First-principles data

With HSE06, we obtain for I$_{2}$NbTe$_{2}$ [C2/m] a calculated minimum direct band gap of 0.86 eV and a calculated E$_{g}$ (with SOC) of 0.75 eV. Calculations on La8Sn3BiON2F [P21] with r2SCAN yield a calculated minimum direct band gap of 0.13 eV. Calculations on hafnium trisulphide (HfS$_{3}$) [P2$_{1}$/m] (NM calculation) with r2SCAN+rVV10 yield a calculated minimum direct band gap of 1.50 eV. In experiments on HfS3 (monoclinic ZrSe3-type, P21/m), the smallest direct gap is 2.3 eV (nanostructure, UV-vis-NIR absorption). With PBEsol, we obtain for Ba$_{3}$Ga$_{3}$Ge$_{2}$NbO$_{14}$ [P321] a calculated minimum direct band gap of 3.45 eV. Calculations on TlY(C$_{2}$O$_{4}$)$_{2}$·4H$_{2}$O [I4$_{1}$/a] with HSE06 yield a calculated minimum direct band gap of 4.10 eV and a calculated E$_{g}$ (with SOC) of 4.07 eV. With HSE06, we obtain for Ba2CaH6 [Fm-3m] a calculated minimum direct band gap of 3.29 eV. Calculations on HgO$_{6}$TeTi [Pna2$_{1}$] with HSE06 yield a calculated minimum direct band gap of 3.56 eV. Calculations on Ca$_{3}$Dy$_{2}$O$_{6}$ [C2/m] with HSE06 (remark: 4f levels left out) yield a calculated minimum direct band gap of 5.68 eV. Calculations on SrBiTaO4F2 [Pc] with HSE06 yield a calculated minimum direct band gap of 5.18 eV. With HSE06, we obtain for BaO$_{8}$Sr$_{3}$Ti$_{2}$ [Amm2] a calculated minimum direct band gap of 3.52 eV, a calculated E$_{g}$ (with SOC) of 3.51 eV, a theoretical density of 5.31 g/cm3 and an energy relative to competing phases of 22 meV per atom. With HSE06, we obtain for INa$_{5}$O$_{6}$ [C2/m] a calculated minimum direct band gap of 4.17 eV and a calculated E$_{g}$ (with SOC) of 3.98 eV. Calculations on AgHgITe [Pmma] with HSE06+D3 yield a calculated minimum direct band gap of 2.36 eV, a calculated E$_{g}$ (with SOC) of 2.04 eV, a theoretical density of 7.21 g/cm3 and an energy relative to competing phases of 34 meV per atom. With r2SCANh, we obtain for Na9Ag3BiNb3O16 [R3m] a calculated minimum direct band gap of 1.37 eV, a theoretical density of 5.20 g/cm3 and an energy relative to competing phases of 53 meV per atom. Calculations on Al$_{2}$N$_{6}$W$_{3}$ [P6$_{3}$22] with r2SCAN yield a calculated minimum direct band gap of 1.48 eV. Calculations on O$_{4}$PtZn$_{2}$ [P4$_{1}$22] with HSE06 yield a calculated minimum direct band gap of 3.53 eV. Calculations on Mg$_{4}$O$_{7}$Zn$_{3}$ [C2/m] with HSE06 yield a calculated minimum direct band gap of 4.83 eV.